BSb, slab model of the (110) surface, ~8 Å thick | GGA-PBE | VBM depth below vacuum 4.8 eV
Ca2CuO3 (space group Immm, no. 71) | r²SCAN | electronic density of states near the Fermi level (within about 0.2 eV) 0.113 states/eV per atom
CuInSe2 (space group R3m, no. 160), point defect Ge_In, 1/7 substitution | r²SCAN | electronic density of states near the Fermi level (within about 0.4 eV) 0.162 states/eV per atom
perovskite KMgF3 (space group Pm-3m), Cs substituting for K, 1 in 7 | PBE+D3(BJ) (remark: doubtful: it includes the strain energy of another functional's geometry) | energy of substitution 0.6 eV
Pt2Sn3 (space group P6_3/mmc, no. 194), point defect B_i (q = 0), 30-atom supercell | GGA-PBEsol (remark: doubtful) | electronic density of states near the Fermi level (within about 0.4 eV) 0.342 states/eV per atom
NiSb2 (010) surface (space group Pnnm, no. 58), film thickness 12.7 Å | GGA-PBE | electronic density of states near the Fermi level (within about 0.2 eV) 0.551 states/eV per atom
GeSb2Se2Te2 (space group R3m, no. 160), 2D slab, 1-layer slab | rev-vdW-DF2 (remark: doubtful) | cleavage energy 0.4 J/m2
Sc2SeTe2, 2D slab | WC | VBM depth below vacuum 5.3 eV
MoSiC2 (space group P3m1, no. 156) | GGA-PBE | electronic density of states near the Fermi level (within about 0.4 eV) 0.395 states/eV per atom
MgGeN2 (11-20) surface (space group P3m1, no. 156), film thickness 6.4 Å | vdW-DF-C09 | calculated band gap E_g 1.1 eV; vs measured: MgGeN2 (Pna21): band gap 4.28 eV (film, optical transmittance)
face-centered cubic Pd, point defect Ag_Pd, 1/27 substitution | r²SCAN (remark: doubtful) | electronic density of states near the Fermi level (within about 0.4 eV) 1.497 states/eV per atom
SrSnP (space group P4/nmm, no. 129), point defect Sb_Sn, 12.5% Sb substitution | GGA-PBEsol | electronic density of states near the Fermi level (within about 0.4 eV) 0.266 states/eV per atom
GeBiSbTe4 (space group C2/m, no. 12), 2D slab, 2-layer slab | HSE | VBM depth below vacuum 4.9 eV
InF3 (11-20) surface (space group R-3c, no. 167), film thickness 5.4 Å | r²SCAN+D4 (remark: doubtful: it includes the strain energy of another functional's geometry) | E_surf 0.9 J/m2
Hf3ZrC4 (space group Pmmm, no. 47), point defect Sc_Zr, 1/4 substitution | r²SCAN | unit cell dimension a 3.291 Å | unit-cell edge length b 4.654 Å | c lattice constant 6.583 Å | average distance from the dopant site to its 6 nearest neighbors 2.346 Å | relative variation of the volume per atom -0.259 %
YScAlN3 (space group P3m1, no. 156), point defect Y_Sc (q = 0), 24-atom supercell | HSE | calculated max. energy gap near E_F 1.362 eV | calculated electronic gap between occupied and empty levels 1.362 eV
ScCoSi (010) surface (space group Pnma, no. 62), film thickness 4.0 Å | r²SCAN | electronic density of states near the Fermi level (within about 0.2 eV) 0.825 states/eV per atom
Sc3AlO6 (space group R3) | r²SCAN+D3(BJ) | calculated max. energy gap near E_F 4.979 eV | calculated electronic gap between occupied and empty levels 4.979 eV
Bi2Sb2SeTe5 (space group Pm, no. 6), 2D slab, 3-layer slab | rVV10 (remark: doubtful) | E_vac − E_CBM 4.7 eV
TlIn (space group R-3m, no. 166) | GGA-PBEsol (remark: doubtful) | electronic density of states near the Fermi level (within about 0.4 eV) 0.696 states/eV per atom
YInGa3Al3N8 (space group Pm, no. 6) | GGA-PBEsol (remark: doubtful) | directionally averaged hole effective mass (harmonic mean) 1.135 mₑ
Ga3PSb2 (space group P3m1), neutral P vacancy, 24-atom cell, from the pure elements | PET-MAD-S 1.6 (machine-learned potential) | ΔE_f 2.6 eV
Hf3Rh3Si2Ge (space group P-6) | MACE-MPA-0 (machine-learned potential) | ΔH_f -1.0 eV atom⁻¹
hexagonal CuS, point defect v_S (q = 0) (4-fold site), 36-atom supercell | PBE+D4 | electronic density of states near the Fermi level (within about 0.4 eV) 0.398 states/eV per atom
SnGeS2Se2 (space group Pm, no. 6) | PBE+D3(BJ) | calculated band gap E_g 0.3 eV
skippenite (Bi2Se2Te) (space group R-3m), sheet, 3 layers | r²SCAN+D4 | VBM depth below vacuum 5.8 eV
CuAsN2 (110) surface (space group I-42d, no. 122), film thickness 8.0 Å | GGA-PBE | calculated band gap E_g 0.0 eV
δ-NbH2, point defect C_H, 1/16 substitution | DFT-LDA (remark: doubtful: it includes the strain energy of another functional's geometry) | energy of substitution 2.3 eV
ZnSe (space group I-4m2, no. 119), -1% biaxial strain in the (001) plane | HSE06@PBE | calculated max. energy gap near E_F 2.127 eV | calculated electronic gap between occupied and empty levels 2.127 eV; vs measured: unstrained ZnSe (phase not stated): band gap 2.7 eV (300 K, direct; zincblende and wurtzite not distinguished)
GeC3 (space group P-4m2, no. 115) | r²SCAN | theoretical density 5.250 g/cm3 | average nearest-neighbor distance 1.723 Å | average nearest-neighbor distance around C (CN = 4) 1.743 Å | average nearest-neighbor distance around Ge (CN = 4) 1.900 Å
W2Ti2C3Si (space group P-3m1, no. 164) | r²SCAN | electronic density of states near the Fermi level (within about 0.4 eV) 0.381 states/eV per atom
TaNbAs4 (010) surface (space group Cm, no. 8), film thickness 5.1 Å | GGA-PBEsol | E_surf 1.9 J/m2